First-principles data

Within r²SCAN+rVV10, Pd2S in Pmna is found to have a formation enthalpy of -0.29 eV atom⁻¹.
Ta2MoFe6 in R-3m (double counting: fixed, bands: pbesol, kelvin: 600) was studied in PBEsol+DMFT at 600 K with a fixed double counting, paramagnetic, where its PM-state E_gap (DMFT) equals 0.0 eV, its DMFT mass enhancement 1/Z equals 1.61, its DMFT electronic specific heat coefficient per formula unit equals 52.2 mJ/(mol K²), its largest long-time local moment (z component, paramagnetic DMFT) equals 0.65 Bohr magnetons and its largest instantaneous local magnetic moment along one axis from DMFT equals 1.91 Bohr magnetons.
TlTiF5 in Pnma was studied in HSE06 hybrid DFT, where its theoretical minimum direct energy gap equals 5.03 eV.
The (110) surface of Ta2ReOs3Al2 in Pn-3m was studied in r2SCAN meta-GGA, where its surface energy per unit area equals 3.04 J m⁻².
Within r²SCAN+rVV10, Mg2Si3Te4S4 in I-42m is found to have a formation enthalpy of -0.63 eV atom⁻¹.
Within r2SCAN meta-GGA, double perovskite neodymium magnesium titanate (remark: 4f moments left out) is found to have a total magnetic moment per atom of 0.00 μB per atom.
Within r²SCAN+U, Ba2BiFeO6 in Fm-3m is found to have a ρ of 7.47 g cm⁻³ and an energy relative to competing phases of -25 meV atom⁻¹.
Ag4RuO5 in P-1 was studied in r2SCAN meta-GGA, where its ρ equals 7.38 g cm⁻³, its energy relative to competing phases equals 17 meV atom⁻¹, its atomisation energy per atom equals 3.66 eV atom⁻¹ and its density of states at the Fermi energy equals 0.06 per eV per atom.
Within HSE06 hybrid DFT, BeIn2Al6SiN10 in P1 is found to have a theoretical minimum direct energy gap of 4.26 eV, a ρ of 4.38 g cm⁻³ and an energy relative to competing phases of 70 meV atom⁻¹.
Within r²SCAN+U, ZnCoFe4O8 in F-43m is found to have a largest atomic magnetic moment of 4.01 Bohr magnetons, a saturation magnetisation μ_0M_s of 1.31 T and an energy advantage of parallel spin alignment over the best alternative arrangement of -57 meV per magnetic atom. In experiments on Co0.5Zn0.5Fe2O4 (alloy, Fd-3m), the saturation moment per atom is 0.8286 μB (nanostructure, 4 K, VSM to 10 T).
LiFeGe in P21/m (element: Fe) was studied in r2SCAN meta-GGA, where its site-to-site spread in ⁵⁷Fe isomer shift (δ_max − δ_min) equals 0.00 mm/s and its ΔEQ(⁵⁷Fe) equals 0.72 mm/s.
Within r2SCAN meta-GGA, Ba3Zn3N4 in C2/m is found to have a formation enthalpy of -0.38 eV atom⁻¹.